Computed values

BaPbO2S [P4/mmm] (at 4.5 GPa) was studied in revTPSS (remark: doubtful), where its electronic density of states near the Fermi level (within about 0.2 eV) equals 0.212 states/eV per atom.
Within r2SCAN+rVV10, ordered SnS$_{1.5}$Se$_{0.5}$ [P3m1] (on the lattice of W2S3Se) is found to have an electronic density of states near the Fermi level (within about 0.2 eV) of 0.431 states/eV per atom.
TiSiC2 [P63mc] (on the lattice of HfSiC2) was studied in PBE0, where its calculated band gap E$_{g}$ equals 2.64 eV.
Within PET-MAD-S 1.6 (machine-learned potential), a 2D form of PbZnTe$_{2}$ (+1% biaxial strain in its plane) (remark: without LO-TO splitting) is found to have a highest-frequency Γ mode without LO–TO splitting of 204 cm⁻¹.
InGa$_{5}$P$_{5}$Sb [P3m1] was studied in GGA-PBE, where its formation energy equals -0.28 eV per atom.
Within RPBE, dolomite-type BaB2TiO6 [R-3] is found to have a calculated band gap E$_{g}$ of 2.59 eV.
As measured, Tl2Ba2CuO6 (Cmce) has a volume of 15.87 Å³/atom (diffraction). Within vdW-DF-C09, Tl2Ba2CuO6 [I4/mmm] is found to have a mean atomic volume of 15.7 A^3/atom.
A 2D form of ordered Zr$_{0.5}$Ti$_{0.5}$SSe (+0.5% uniaxial strain in its plane, at right angles to a shortest lattice vector) was studied in GGA-PBEsol, where its in-plane transverse strain equals -0.096 %.
VZr$_{2}$TaSi$_{4}$ [Pmmm] was studied in GGA-PBE, where its electronic density of states near the Fermi level (within about 0.2 eV) equals 0.502 states/eV per atom.
Pb$_{2}$ZnO$_{3}$ [P4mm] (on the lattice of Sn2ZnO3) was studied in rev-vdW-DF2, where its average distance from each atom to its closest neighbor equals 2.150 angstrom and its average distance from the Pb site to its 4 nearest neighbors equals 2.313 angstrom.
Within GGA-PBEsol, ordered Sn$_{1.5}$GeSi$_{0.5}$N$_{4}$ [Pm] (+1.5% uniaxial strain along [100]) (remark: doubtful) is found to have a directionally averaged hole effective mass (harmonic mean) of 1.647 m₀.
In the lab, BaTe (Fm-3m) shows a volume of 42.62 Å³/atom (diffraction). Within GGA-PBE, rock-salt barium monotelluride is found to have a mean atomic volume of 44.0 A^3/atom.
Experiment gives MnO2 (P42/mnm) a volume of 9.25 Å³/atom (diffraction). manganese(IV) oxide (MnO$_{2}$) [P4$_{2}$nm] was studied in r²SCAN, where its mean atomic volume equals 9.2 A^3/atom.
Measurements on YBa2Cu3O7 (Pmmm) find a formation enthalpy of -2660 kJ/mol (solution calorimetry). YBa$_{2}$Cu$_{3}$O$_{7}$ [Pmmm] was studied in MACE-MPA-0 (machine-learned potential), where its formation energy equals -1.95 eV per atom.
Within r²SCAN, a 2D form of CrGaBr$_{6}$ is found to have a highest spin moment of any atom of 3.018 μ_B.
Experimentally, Si3N4 (amorphous) has an electronic permittivity of 3.8. willemite-II trisilicon tetranitride was studied in GGA-PBEsol, where its min. optical phonon freq. at Γ (imag. as negative) equals 274.2 cm⁻¹ and its mean high-frequency relative permittivity equals 4.688.